- KNb₆S₈ (P-3): r²SCAN+rVV10, from the Fermi surface mean plasma frequency 2.22 eV
- AuTh₂N₂ (I4/mmm): PBEsol, from the Fermi surface mean plasma frequency 3.37 eV
- ThMn₂Ga₃ (P6/mmm): r²SCAN, from the Fermi surface mean plasma frequency 4.44 eV
- SrAg₂ (Imma): r²SCAN+rVV10, from the Fermi surface mean plasma frequency 4.53 eV
- NaCa₃Pd₄N₄ (P4/mmm): r²SCAN+rVV10, from the Fermi surface mean plasma frequency 5.16 eV
- KSr₂Ni₃N₃ (Pmmm): r²SCAN, from the Fermi surface mean plasma frequency 4.55 eV
- NdOs₄B₄ (P4₂/n): r²SCAN+rVV10, from the Fermi surface mean plasma frequency 2.05 eV
- Hf2SeBr5 (Cm): r²SCAN, from the Fermi surface mean plasma frequency 1.96 eV
- YTl2O (P4/nmm): r²SCAN+rVV10, from the Fermi surface mean plasma frequency 5.68 eV
- Ni2SbTe2 (R-3m): r²SCAN+rVV10, from the Fermi surface mean plasma frequency 6.03 eV
- MnFe₂Pd (Fm-3m): r²SCAN, from the Fermi surface mean plasma frequency 5.82 eV
- Tc₂FeGe (Fm-3m): r²SCAN, from the Fermi surface mean plasma frequency 4.51 eV
- CrB-type strontium monogermanide: r²SCAN, from the Fermi surface mean plasma frequency 2.56 eV
- LuNiIrB (P3₂12): PBE, from the Fermi surface mean plasma frequency 1.90 eV
- Lu2IrSi3 (P6/mmm): r²SCAN+rVV10, from the Fermi surface mean plasma frequency 3.77 eV
- Mn₃GeN (I4/mcm): r²SCAN, from the Fermi surface mean plasma frequency 3.29 eV
- Sc2W2AlC2N (P63/mmc): r²SCAN, from the Fermi surface mean plasma frequency 1.44 eV
- LuRh₃B₂ (P6/mmm): PBEsol, from the Fermi surface mean plasma frequency 4.91 eV
- L12 ZrRh3 (Pm-3m): r²SCAN, from the Fermi surface mean plasma frequency 6.07 eV
- Ag₇BiO₈ (Fm-3m): r²SCAN, from the Fermi surface mean plasma frequency 4.61 eV
- Li₃Pt₂BC (P-6m2): r²SCAN+rVV10, from the Fermi surface mean plasma frequency 6.01 eV
- VMoFe (I4mm): r²SCAN, from the Fermi surface mean plasma frequency 3.21 eV
- 1T-TaS2 (P-3m1): r²SCAN, from the Fermi surface mean plasma frequency 4.89 eV; vs expt.: TaS2 (P63/mmc): plasma energy = 2.98 eV (single crystal, in the basal plane, in-plane reflectivity)
- NiRhBi6 (Pmc21): r²SCAN+rVV10, from the Fermi surface mean plasma frequency 3.40 eV
- RbW₄S₈ (P-1): r²SCAN+rVV10, from the Fermi surface mean plasma frequency 1.58 eV
- BaPdP (P2₁3): r²SCAN, from the Fermi surface mean plasma frequency 1.53 eV
- LuNiIrB₂ (I-4m2): r²SCAN, from the Fermi surface mean plasma frequency 5.50 eV
- CuTh₂Te₆ (Pm): a sum over the Fermi surface (r²SCAN on LDA's structure, without spin-orbit coupling) mean plasma frequency 3.83 eV, lowest plasma frequency of any direction 0.23 eV, highest plasma frequency of any direction 6.62 eV, root-mean-square Fermi velocity 12.56 10⁵ m/s, resistivity times mean free path 42.2 10⁻¹⁶ Ω m², resistivity times mean free path, along the best axis 14.1 10⁻¹⁶ Ω m²
- Sc₅Zr₃In₄N₄ (P3m1): PBEsol, from the Fermi surface mean plasma frequency 3.67 eV
- Fe3AuN (Pm-3m): r²SCAN, from the Fermi surface mean plasma frequency 3.32 eV
- HfCo₃ (Pm-3m): r²SCAN, from the Fermi surface mean plasma frequency 4.57 eV
- NaLa₂Zn₅Br₂ (R-3m): r²SCAN, from the Fermi surface mean plasma frequency 2.36 eV